[r²SCAN+rVV10] molybdenum (Mo): V/N = 16 Å³ per atom [measured: volume = 15.58 Å³/atom (diffraction)]
[MACE-MPA-0 (machine-learned potential)] CdO₆Ti₂Zn (R3, rhombohedral), biaxially strained by -1% in the (0001) plane: V/N = 11 Å³ per atom
[GFN1-xTB (tight binding)] GeSi₃ (Fmm2, orthorhombic), biaxially strained by +1% in the (100) plane: V/N = 24 Å³ per atom
[GGA-PBEsol] rock-salt TiC (Fm-3m): V/N = 10 Å³ per atom [measured: volume = 10.13 Å³/atom (diffraction)]
[SevenNet-0 (machine-learned potential)] Cd2SO (P4/mmm): V/N = 17 Å³ per atom
[GGA-PBE] cubic perovskite barium zirconate, biaxially strained by +2.4% in the (110) plane: V/N = 16 Å³ per atom [measured: unstrained BaZrO3 (Pm-3m): volume = 14.73 Å³/atom (diffraction)]
[GGA-PBE] PSbScV (P6₃mc, hexagonal), under an applied pressure of 5 GPa: V/N = 18 Å³ per atom
[GGA-PBE] rock salt lead selenide: V/N = 30 Å³ per atom [measured: volume = 28.67 Å³/atom (298 K, diffraction)]
[PET-MAD-S 1.6 (machine-learned potential)] α-quartz silica (P3₂21, trigonal), biaxially strained by +1% in the (0001) plane: V/N = 13 Å³ per atom [measured: unstrained SiO2 (P3221): volume = 12.55 Å³/atom (diffraction)]
[PET-OMat-S (machine-learned potential)] GaPb3 (Fm-3m): V/N = 30 Å³ per atom
[r²SCAN] ScNbO4 (P-4m2): V/N = 11 Å³ per atom
[PET-OMAD-S (machine-learned potential)] γ-TiCu (P4/nmm), at 3 GPa: V/N = 14 Å³ per atom [measured: TiCu (P4/nmm) at ambient pressure: volume = 14.22 Å³/atom (diffraction)]
[GGA-PBEsol] zinc-blende AlP (F-43m): V/N = 21 Å³ per atom
[GFN1-xTB (tight binding)] CSi7 (P-43m): V/N = 19 Å³ per atom
[GGA-PBE] GeO₄Si (P3̄m1, trigonal), under an applied pressure of 2 GPa (remark: doubtful): V/N = 19 Å³ per atom
[PET-OMat-S+D3(BJ) (machine-learned potential)] HfPtSe4 (P2/m), +3% biaxial strain in the (100) plane: V/N = 23 Å³ per atom
[PET-OMat-S (machine-learned potential)] rock salt indium monotelluride, under an applied pressure of 3 GPa: V/N = 29 Å³ per atom [measured: InTe (Fm-3m) at ambient pressure: volume = 29.22 Å³/atom (diffraction)]
[SCAN] PbZrO2Se (P4/mmm): V/N = 19 Å³ per atom
[SevenNet-0 (machine-learned potential)] HfO₆TiZr (P3m1, trigonal): V/N = 11 Å³ per atom
[GGA-PBEsol] InGa2As3 (I-4m2): V/N = 24 Å³ per atom
[GGA-PBE] Ge₂NiZnZr₂ (Immm, orthorhombic): V/N = 17 Å³ per atom
[EAM (force field)] Al₅Ni (C2/m, monoclinic): V/N = 16 Å³ per atom
[r²SCAN+D3(BJ)] S₄Se₂Sn₃ (Cm, monoclinic), biaxially strained by -1.5% in the (001) plane: V/N = 24 Å³ per atom
[GGA-PBE] B2 NiMn (Pm-3m): V/N = 13 Å³ per atom [measured: volume = 13.23 Å³/atom (diffraction)]
[PBE+D3(BJ)] ReS₄V (P6̄m2, hexagonal): V/N = 16 Å³ per atom
[GGA-PBE] rutile SnO2 (P42/mnm): V/N = 13 Å³ per atom [measured: volume = 11.92 Å³/atom (diffraction)]
[GGA-PBE] CNNb₂ (I4/mmm, tetragonal): V/N = 11 Å³ per atom
[GGA-PBEsol] Li4HgGeO4 (C2/m), at 3 GPa: V/N = 10 Å³ per atom
[GGA-PBE] Co₄NiSi₁₀ (C2/m, monoclinic): V/N = 13 Å³ per atom
[PBE+D3(BJ)] CuPS₂ (Pnma, orthorhombic): V/N = 18 Å³ per atom
[MACE-MPA-0 (machine-learned potential)] FeRu (Cm, monoclinic): V/N = 13 Å³ per atom
[PBE+U] Ba3MnSb2O9 (C2/c): V/N = 15 Å³ per atom